DFT results

DFT (PBE) run on Nb3Te4 (#176), -2% [1-100] uniaxial strain finished: volume = 26.2 Å³ per atom [experiment: unstrained Nb3Te4 (P63/m): volume = 25.69 Å³/atom (diffraction)]
r2SCAN meta-GGA run on AgLi2SbBr6 (#225) finished: volume = 33.9 Å³ per atom
DFT (PBEsol) run on CdPb2 (#139) finished: volume = 27.3 Å³ per atom
RPBE run on GaInO3 (#155), +1.2% biaxial strain parallel to (0001) finished: volume = 12.3 Å³ per atom [experiment: unstrained GaInO3 (P63/mmc): volume = 11.42 Å³/atom (diffraction)]
DFT-LDA run on CoAl (P63/mmc), spins ferromagnetic finished: volume = 11.5 Å³ per atom
DFT (PBEsol) run on NbZr3O8 (#166) finished: volume = 10.7 Å³ per atom
optB88-vdW run on WSSe (#187) finished: volume = 19.8 Å³ per atom
SevenNet-l3i5 (machine-learned potential) run on Al3Ga2In2P7 (#119), -1% [001] uniaxial strain finished: volume = 22.3 Å³ per atom
DFT (PBEsol) run on SrBa2Si6N2O12 (#143), at 12 gigapascals finished: volume = 11.8 Å³ per atom
DFT (PBE) run on ScSi2TaO8 (#119), +2% [001] uniaxial strain finished: volume = 10.8 Å³ per atom
DFT (PBEsol) run on Fe3Na2P2Cl2 (#15) finished: volume = 17.3 Å³ per atom
r2SCAN meta-GGA run on AlIn2Sb3 (#119) finished: volume = 33.2 Å³ per atom
DFT (PBE) run on CuPt-type GaAs0.5Sb0.5 (remark: doubtful) finished: volume = 27.0 Å³ per atom
MACE-MPA-0 (machine-learned potential) run on YLuO3 (#156) finished: volume = 13.3 Å³ per atom
rigid-ion Morse (force field) run on ordered Sn0.25Si0.75O2 (#143), at 1.5 gigapascals finished: volume = 18.1 Å³ per atom
DFT (PBEsol) run on CuAg2Co5 (#156), -2.25% biaxial strain parallel to (0001) finished: volume = 11.8 Å³ per atom